Simulation summary

Q: What does vdW-DF-cx give for YInGa₂N₄ in I4̄, #82?
A: The atomic volume is 14 Å3/atom.

Q: What does r2SCAN meta-GGA give for InAu₂Sb in Pm, #6 (+1.5% uniaxial deformation along [010])?
A: The atomic volume is 22 Å3/atom.

Task: estimate the PBEsol+D3(BJ) result for In₂AlBN₄ in I4̄, #82 (+1% uniaxial deformation along [110]).
Answer: atomic volume 11 Å3/atom

Q: What does HSE06 hybrid DFT give for VCr₃B₂ in Fmm2, #42 (+0.8% uniaxial deformation along [001])?
A: The atomic volume is 9 Å3/atom.

Task: estimate the HISS result for ordered GeSe₁.₅S₀.₅ in Fmm2, #42.
Answer: atomic volume 22 Å3/atom

Task: estimate the vdW-DF3-opt2 result for V₃Zn in Pm3̄n, #223.
Answer: atomic volume 13 Å3/atom

Q: What does DFT-LDA give for Ba₂Pt₃ in P3̄m1, #164?
A: The atomic volume is 32 Å3/atom.

Q: What does r²SCAN+rVV10 give for Ni₃Ge in I4/mmm, #139?
A: The atomic volume is 11 Å3/atom.

Task: estimate the r2SCAN meta-GGA result for AlZnSn in P6₃mc, #186.
Answer: atomic volume 21 Å3/atom

Q: What does HSE06 hybrid DFT give for Pt₂AgB in Cmmm, #65?
A: The atomic volume is 15 Å3/atom.

Q: What does r²SCAN+D3(BJ)-ATM give for NaSbTi2O6 in C2/m?
A: The atomic volume is 14 Å3/atom.

Q: What does DFT (PBEsol) give for Ca2DyS3 in P-3m1?
A: The atomic volume is 22 Å3/atom.

Task: estimate the DFT (PBEsol) result for ordered In₀.₃₇₅Ga₀.₆₂₅As in P3m1, #156.
Answer: atomic volume 25 Å3/atom

Task: estimate the PET-OMat-S (machine-learned potential) result for Al₅P₂AsSb₂ in R3m, #160 ((0001) plane strained biaxially by -2%).
Answer: atomic volume 24 Å3/atom

Task: estimate the r2SCAN meta-GGA result for tetragonal YSi₂ (+1.5% uniaxial deformation along [100]).
Answer: atomic volume 19 Å3/atom
When unstrained YSi2 (P6/mmm) is measured, the volume is 17.53 Å³/atom (diffraction).

Task: estimate the r2SCAN meta-GGA result for Ni₃In in P6₃/mmc, #194.
Answer: atomic volume 13 Å3/atom

Task: estimate the DFT-LDA result for CsCl-type CoSi in Pm3̄m, #221.
Answer: atomic volume 10 Å3/atom

Q: What does WC give for L12-ordered CrPt₃?
A: The atomic volume is 15 Å3/atom.
As measured, it has a volume of 14.52 Å³/atom (diffraction).

Q: What does r2SCAN meta-GGA give for La₄N₂S₂Se in C2/m, #12?
A: The atomic volume is 26 Å3/atom.

Task: estimate the r²SCAN+rVV10 result for Ba₂CdB₂O₆ in C2/m, #12 (+1% uniaxial deformation along [010]).
Answer: atomic volume 13 Å3/atom

Q: What does DFT-LDA give for KTlCd₂F₄Cl₂ in I4mm, #107 (pressurized to 1 GPa)?
A: The atomic volume is 19 Å3/atom.

Task: estimate the PET-OMAD-S (machine-learned potential) result for GaAl₅P₃As₃ in P3m1, #156.
Answer: atomic volume 22 Å3/atom

Task: estimate the r2SCAN meta-GGA result for Zr₂CS in R3m, #160.
Answer: atomic volume 15 Å3/atom
When Zr2CS (P63/mmc) is measured, the volume is 15.12 Å³/atom (diffraction).

Task: estimate the DFT-LDA result for Al₅InAs₆ in P3̄1m, #162 (-2% uniaxial deformation along [11̄00]).
Answer: atomic volume 18 Å3/atom

Task: estimate the DFT (PBEsol) result for Ga3B4As7 in R3m.
Answer: atomic volume 17 Å3/atom

Q: What does vdW-DF-C09 give for MgLaPt₂P₂ in P3̄m1, #164?
A: The atomic volume is 18 Å3/atom.

Task: estimate the MS2 result for LaPt₂Cu₂ in P4/mmm, #123.
Answer: atomic volume 18 Å3/atom

Q: What does MACE-MPA-0 (machine-learned potential) give for V₂AlC MAX phase ((112̄0) plane strained biaxially by -1%)?
A: The atomic volume is 12 Å3/atom.

Task: estimate the DFT (PBEsol) result for ordered TaSb₁.₅As₀.₅ in P1, #1.
Answer: atomic volume 21 Å3/atom

Task: estimate the DFT-LDA result for CaZnAsN in P4/nmm.
Answer: atomic volume 16 Å3/atom

Q: What does rigid-ion Morse (force field) give for SnSiO4 in I-4 (remark: doubtful)?
A: The atomic volume is 23 Å3/atom.

Q: What does DFT (PBEsol) give for Cu₃PSe₄ in P4̄3m, #215 ((001) plane strained biaxially by -1%)?
A: The atomic volume is 20 Å3/atom.
Measurements on unstrained Cu3PSe4 (Pmn21) find a volume of 20.45 Å³/atom (diffraction).